- HfMo5CN5 (P3m1, trigonal), ε_biax = -4.5% in the (11-20) plane: BLYP DOS within ~0.4 eV of EF 0.415 states/eV per atom
- PbGe3Si2N8 (C2, monoclinic): DFT-PBEsol average electron effective mass 0.25 m_e
- RbSn2PCl6 (P4/mmm): PET-OMat-S (machine-learned potential) Voigt–Reuss–Hill shear modulus 10.75 GPa, isotropic Young's modulus in the Voigt–Reuss–Hill (VRH) scheme 28.26 GPa, elastic modulus C11 55.45 GPa, elastic modulus C12 8.53 GPa, elastic modulus C13 10.88 GPa, elastic modulus C33 56.54 GPa
- Rh5PtB6 (R32), -1% biaxial strain in the (0001) plane: MACE-MPA-0 (machine-learned potential) elastic strain energy 2.143 meV/atom, mean in-plane stress σ∥ (positive = tensile) -3.350 GPa
- B6N5Sb (R32, rhombohedral): DFT (LDA) (remark: doubtful: it includes the strain energy of another functional's geometry) E_form -0.69 eV per atom
- open-framework Si (Si24): optB86b-vdW volume 21.8 Å^3/atom; vs experiment: Si (Fd-3m): volume 20.02 Å³/atom (diffraction)
- InAl5As6 (P3m1, trigonal): HSE06@PBE calculated band gap Eg 1.61 eV
- InGaPAs (R3m, rhombohedral), ε_biax = -1.5% in the (0001) plane: DFT-PBE strain perpendicular to the (0001) plane 0.745 %
- InGa3O6 (Cm, monoclinic), ε_biax = -0.8% in the (100) plane: CHGNet 0.3.0 (machine-learned potential) elastic strain energy 0.554 meV/atom, mean in-plane stress σ∥ (positive = tensile) -1.007 GPa
- Sc2PbS4 (Pnma, orthorhombic), +2.4% biaxial strain parallel to (001), zero out-of-plane strain: DFT-PBEsol average electron effective mass 0.65 m_e
- CaH2O2, nanosheet, isotropic in-plane strain of +3%: HSE06@PBE ionization potential 6.38 eV
- In3Ga2As2Sb3 (Cm, monoclinic): SevenNet-l3i5 (machine-learned potential) minimum optical phonon frequency ω_min at the Γ point (imaginary modes negative) 36.49 cm⁻¹